DFT results

According to GLLB-SC, HfZrS2Se2 (space group P2/m, monoclinic) has a hole conductivity effective mass (directional harmonic mean) of 0.533 m0.

According to DFT (PBE), Mg3ZnO4 (space group P-43m) has a volume of 12 Å^3/atom.

According to DFT (PBE), AlGa2Sb3 (space group Imm2, orthorhombic) has a volume of 30 Å^3/atom.

According to WC, Pb3C2Ge (space group P3m1) has a DOS within ~0.2 eV of EF of 0.235 states/eV per atom.

At the PBE+D3(BJ) level, a sheet of VSn2S2Se4 (space group C2/m) (1 layer) shows a work function of 5.7 eV.

According to LDA (VWN), the (10-10) CoCu surface (space group P-3m1, trigonal) (8.6 Å thick) has a net spin moment of 0.8 Bohr magnetons per atom.

At the PET-OMat-S (machine-learned potential) level, HfTa2Ge4Si2 (space group P2, monoclinic) shows a bulk modulus K of 149 GPa.

According to HSE06 hybrid DFT, a neutral selenium vacancy in a sheet of HfSSe (supercell of 36 atoms) (remark: doubtful: the k-mesh, or the interpolation on it, may be too coarse) has a conduction band minimum below the vacuum level of 4.7 eV.

According to DFT (PBE), the (100) CeCu2Ge2 surface (space group I4/mmm, tetragonal) (4.2 Å thick) has a surface formation energy of 1.3 J/m².

At the r2SCAN meta-GGA level, Zr6VTe2 (space group P-62m, hexagonal) shows a ΔHf of -0.5 eV atom⁻¹.

Experimentally, bulk Cd0.5Zn0.5Se (alloy, F-43m) has a band gap of 2.1 eV (experimental value quoted from Adachi's 2009 compilation). According to rev-vdW-DF2, the (11-20) ordered Cd0.5Zn0.5Se surface (space group P3m1, trigonal) (8.3 Å thick) has a calculated band gap of 1.6 eV.

According to DFT (PBE), CoMg2Zn2O5 (space group Imm2, orthorhombic) has a largest atomic spin magnetic moment of 2.568 Bohr magnetons and a CoZn4O5–CoMg4O5 mixing energy (Immm endmembers as reference) of -3.072 meV atom⁻¹.

At the DFT (PBEsol) level, a neutral phosphorus vacancy (site 1 of 3) in In5GaP6 (space group P-4m2, tetragonal) (supercell of 24 atoms) shows a calculated largest energy gap near the Fermi level of 0.316 eV and a calculated gap between the highest occupied and lowest unoccupied levels of 0.000 eV.

At the PET-OMAD-S (machine-learned potential) level, the (11-20) surface of ScGaN2 (space group P3m1) (6.7 Å film) shows a surface formation energy of 1.4 J/m².

As measured, bulk Sn3N4 (γ, spinel, Fd-3m) has a band gap of 1.55 eV. According to DFT (PBEsol), the (0001) β-tritin tetranitride surface (3.4 Å thick) has a calculated band gap of 1.2 eV.

According to rev-vdW-DF2, iron monoselenide (space group P4/nmm, tetragonal) (remark: doubtful) has a DOS within ~0.2 eV of EF of 0.754 states/eV per atom and an average band velocity magnitude at EF of 2.446 10⁵ m/s.

According to DFT (PBEsol), manganese thiochromite (space group I4_1/amd, tetragonal) has a calculated gap between the highest occupied and lowest unoccupied levels of 0.000 eV.

At the DFT (PBE) level, the (11-20) surface of Si3C (space group R3m) (6.8 Å film) shows a mean nearest-neighbor separation of 1.987 Å, a film thickness measured between the outermost atomic centers of 6.522 Å and a shortest interatomic distance d_min of 1.839 Å.

According to PET-OMAD-S (machine-learned potential), Sn substituting for Al in SrAl2Si2 (space group P-3m1) (1 in 12) has a substitution energy E_sub of 0.6 eV.

In experiments on Ni2Si (δ, orthorhombic, Pnma), the formation enthalpy is -33.6 kcal/mol. According to MACE-MPA-0 (machine-learned potential), Ni2Si (space group P-62m) has a ΔHf of -0.6 eV atom⁻¹.

At the PBE+D3 level, Bi3SbSeS2Te3 (space group Cm, monoclinic) shows a hole conductivity effective mass (directional harmonic mean) of 0.236 m0 and a Bi3SbS3Te3–Bi3SbSe3Te3 mixing energy (Cm endmembers as reference) of -3.695 meV atom⁻¹.

At the MEAM (force field) level, Pt3Ni4 (space group C2/m) shows a volume of 13 Å^3/atom.

At the DFT (PBE) level, the (100) FePtNi surface (space group Imm2, orthorhombic) (6.7 Å thick) shows a surface formation energy of 2.0 J/m².

At the DFT-LDA level, a neutral tellurium vacancy (next to 1 Au and 3 Ga) in AuGaTe2 (space group P3m1, trigonal) (36-atom supercell, elemental reference states) shows a formation energy of 1.4 eV.

At the DFT (PBEsol) level, LaRu2Al2B (space group P4/mmm, tetragonal) shows a DOS within ~0.4 eV of EF of 0.412 states/eV per atom.

According to MACE-MPA-0 (machine-learned potential), TaAsO5 (space group C2/c) (remark: doubtful: it relaxed to a cell whose proportions differ from the given one's by over 8%) has a bulk modulus K of 62 GPa.

According to DFT (PBE), F substituting for O (2-fold site) in BiSi2NbO8 (space group I-4m2) (1 in 24) has a net spin magnetization integrated over the cell of 1 Bohr magnetons and a largest atomic spin magnetic moment of 0.345 Bohr magnetons.

According to PET-OMat-S (machine-learned potential), a neutral titanium vacancy in O3-NaTiO2 (space group R-3m, rhombohedral) (28-atom supercell, elemental reference states) has a formation energy of 1.0 eV.

At the DFT (PBEsol) level, Ta2BP (space group R-3m) shows a cell parameter a of 3.333 Å, a c of 17.28 Å, a ρ_calc of 12.10 g/cm3, a mean nearest-neighbor separation of 2.338 Å and a shortest interatomic distance d_min of 2.265 Å.

According to DFT (PBE), Y2Sc3N5 (space group I4/mmm, tetragonal) (remark: doubtful: it includes the strain energy of another functional's geometry) has a ΔHf of -1.8 eV atom⁻¹.

According to r2SCAN+rVV10, the (11-20) ordered Zn0.5Hg0.5Te surface (space group R3m, rhombohedral) (9.1 Å thick) has an ionization potential of 5.4 eV.

At the rVV10 level, Bi substituting for Pt (site 1 of 5) in Pt5S2Se8 (space group P1) (1 in 10) shows a DOS within ~0.4 eV of EF of 0.270 states/eV per atom.